DFT results

With DFT-LDA, we obtain for monoclinic Zr₃Sr₂O₈ (C2/m) (under 4 GPa) a CBM effective mass of 1.22 m₀.
With r2SCAN meta-GGA, we obtain for monoclinic WNbGe₂Si₂ (C2/m) (biaxial ε∥ = +0.8%, (001) plane) a cell volume per atom of 15.0 Å3/atom.
With DFT (PBEsol), we obtain for PbB2HfO6 (R-3) a hole effective mass (harmonic mean over directions) of 1.606 m₀, a polycrystalline shear modulus in the Voigt-Reuss-Hill approximation of 48.30 GPa, a polycrystalline Young's modulus (Hill) of 127.2 GPa, a c11 of 259.5 GPa and a c12 of 91.31 GPa.
With DFT (PBEsol), we obtain for cubic SnTa₃ (Pm3̄n) (under 8 GPa) a DOS near EF (about ±0.2 eV) of 1.144 states/eV per atom.
With DFT (PBEsol), we obtain for monoclinic ordered Sn₀.₅Ge₀.₁₂₅Si₀.₃₇₅ (Cm) (biaxial ε∥ = +1.6%, (001) plane) a DOS near EF (about ±0.2 eV) of 0.069 states/eV per atom, a strain-induced change in total energy of 4.167 meV atom⁻¹ and an average in-plane stress (tensile positive) of 1.592 GPa.
Calculations on tetragonal Cu₄MoTi₅ (P4/mmm) (constrained to the Ti₅MoRu₄ lattice) with vdW-DF-C09 yield a net spin moment of 0.23 μB/atom.
With DFT (PBEsol), we obtain for orthorhombic W₅Ti₂ (Fmmm) a cell volume per atom of 15.7 Å3/atom.
With DFT-LDA, we obtain for tetragonal ZrCdN₂ (I4₁/amd) (remark: without LO-TO splitting) a highest-frequency Γ mode without LO–TO splitting of 516 cm⁻¹.
Calculations on rhombohedral PtRh₃Ca₂ (R3̄m) with PET-OMat-S (machine-learned potential) yield a lowest zone-centre optic mode frequency (negative when imaginary) of 86.34 cm⁻¹.
Calculations on Pb3ZrTi2O9 (Pm) (+2.4% uniaxial strain along [001]) with r2SCAN meta-GGA (remark: doubtful) yield a CBM effective mass of 1.70 m₀.
Calculations on monoclinic S (P2₁/c) with HSE06+D3(BJ) yield a computed direct gap Eg,dir of 3.387 eV.
Calculations on hexagonal Ag₂Si₃ (P6₃/mmc) with optB88-vdW yield a DOS near EF (about ±0.2 eV) of 0.359 states/eV per atom.
Calculations on trigonal GaCoSrO₆ (P312) with r2SCAN meta-GGA yield a formation energy of -1.43 eV/atom.
With HSE03, we obtain for tetragonal ordered HgSn₀.₅Ge₀.₅P₂ (I4̄) a computed bandgap of 0.44 eV.
With DFT (PBEsol), we obtain for tetragonal Au₂PtMn (P4/mmm) (remark: not the ground state; doubtful) a MAE (positive for easy axis) of 0.079 meV atom⁻¹.
With HSE06 hybrid DFT, we obtain for cubic AgMo₃ (Pm3̄n) (remark: doubtful: it includes the strain energy of another functional's geometry) a formation energy of 0.53 eV/atom.
Calculations on tetragonal SnLuO (P4/nmm) (constrained to the GdSnO lattice) with HSE06 hybrid DFT yield a computed bandgap of 0.00 eV.
With SevenNet-l3i5 (machine-learned potential), we obtain for monoclinic ordered Sc₄Pt₂CuZn₀.₅Cd₀.₅ (P2/m) (biaxial ε∥ = -0.8%, (001) plane) a strain-induced change in total energy of 1.178 meV atom⁻¹ and an average in-plane stress (tensile positive) of -1.299 GPa.
With DFT (PBEsol), we obtain for orthorhombic HgCaBaP₂ (Cmc2₁) a formation energy of -0.92 eV/atom.
Calculations on monoclinic PbK₂Cl₄ (C2/m) (constrained to the Rb₂PbCl₄ lattice) with PBE0 yield a computed direct gap Eg,dir of 5.050 eV.
Calculations on tetragonal TlAg₂BaSe₄ (I4̄2m) with DFT-LDA yield a DOS near EF (about ±0.2 eV) of 0.265 states/eV per atom.
Calculations on orthorhombic Ag₂GeS₃ (Cmc2₁) (biaxial ε∥ = +2.4%, (100) plane) with SCAN0 yield a computed bandgap of 2.31 eV. In experiments on unstrained Ag2GeS3 (Cmc21), the band gap is 2.04 eV (powder, UV-vis diffuse reflectance).
Calculations on hexagonal Zn₄TaSc (P6₃mc) with r2SCAN meta-GGA yield a c33 of 216.5 GPa, a c44 of 67.93 GPa, a Poisson's ratio from the Hill-averaged bulk and shear moduli of 0.264, a polycrystalline longitudinal sound velocity of 4.959 km s⁻¹, a polycrystalline shear wave velocity of 2.808 km s⁻¹ and a Debye temperature derived from elastic moduli of 373.1 K.
With r2SCAN+D4, we obtain for orthorhombic AgMg₂F₅ (Cmcm) (biaxial ε∥ = -1%, (001) plane) a strain-induced change in total energy of 1.063 meV atom⁻¹ and an average in-plane stress (tensile positive) of -1.401 GPa.